Simulation summary

| formula | symmetry | case | theory | remark | result | experiment |
|---|---|---|---|---|---|---|
| alpha-Sm | R$\bar{3}$m | - | BEEF-vdW | - | longitudinal sound speed c$_{l}$ 3.06 km s⁻¹; shear wave velocity 1.77 km s⁻¹; Debye characteristic temperature 180 K | longitudinal speed of sound = 2.875 km/s (293 K), transverse speed of sound = 1.618 km/s (293 K), Debye temperature = 169 K (calorimetric) |
| PdIn | Pm-3m | - | r²SCAN+rVV10 | - | atomization energy per atom 4.13 eV atom⁻¹ | - |
| SbSeI | Pnma | - | RPBE | it relaxed far from the starting structure; without LO-TO splitting | highest-frequency Γ mode without LO–TO splitting 227 cm^-1 | SbSeI (Pnma): highest zone-centre phonon = 206 cm⁻¹ (film, Raman scattering) |
| AlB2-type HoB$_{2}$ | - | on the r2SCAN structure | RPA | - | formation energy from the elements -0.68 eV atom⁻¹ | - |
| KVO$_{3}$ | Pbcm | - | DFT-PBEsol | - | formation energy from the elements -2.38 eV atom⁻¹ | formation enthalpy = -1170 kJ/mol, or -2.425 eV/atom (orthorhombic) |
| B2 CoAl | Pm-3m | - | rev-vdW-DF2 | - | cell volume per atom 11.4 Å^3/atom | - |
| PdGa | P2$_{1}$3 | - | r²SCAN+rVV10 | - | cell volume per atom 14.6 Å^3/atom | volume = 14.68 Å³/atom (295 K, diffraction) |
| alpha-WB | I4$_{1}$/amd | - | DFT-r2SCAN | - | cell volume per atom 10.3 Å^3/atom | volume = 10.27 Å³/atom (diffraction) |
| SrSn$_{2}$Se$_{4}$ | Fdd2 | - | optB86b-vdW | it relaxed far from the starting structure | formation energy from the elements -0.85 eV atom⁻¹ | - |
| Pd$_{3}$P$_{2}$S$_{8}$ | P$\bar{3}$m1 | - | PBE0 | - | calculated minimum direct band gap 3.56 eV | - |
| 3R-ZrCl$_{2}$ | R3m | - | DFT-r2SCAN | - | atomization energy per atom 4.72 eV atom⁻¹ | - |
| SrIn$_{2}$As$_{2}$ | P6$_{3}$/mmc | - | r²SCAN0 | - | lattice parameter along the a axis 4.225 Å; unit-cell parameter c 18.161 Å | a = 4.222, c = 18.11 Å (hexagonal EuIn2P2 type, single crystal, 200 K, single-crystal X-ray diffraction) |
| orthorhombic NdGaO$_{3}$ | - | - | SCAN | - | cell volume per atom 11.5 Å^3/atom | volume = 11.44 Å³/atom (diffraction) |
| Ni3Sn-type LaAl$_{3}$ | - | - | rVV10 | - | formation energy from the elements -0.44 eV atom⁻¹ | formation enthalpy = -176 kJ/mol (powder, direct calorimetry) |
| Li$_{2}$SiO$_{3}$ | Cmc2$_{1}$ | - | rev-vdW-DF2 | - | lattice parameter along the a axis 9.400 Å; lattice parameter b 5.389 Å; unit-cell parameter c 4.696 Å | a = 9.36, b = 5.395, c = 4.675 Å (diffraction, on the paper's own axes) |
| Heusler Ni2VSn | Fm-3m | - | HSE06+D3 | - | cell volume per atom 13.1 Å^3/atom | volume = 13.74 Å³/atom (diffraction) |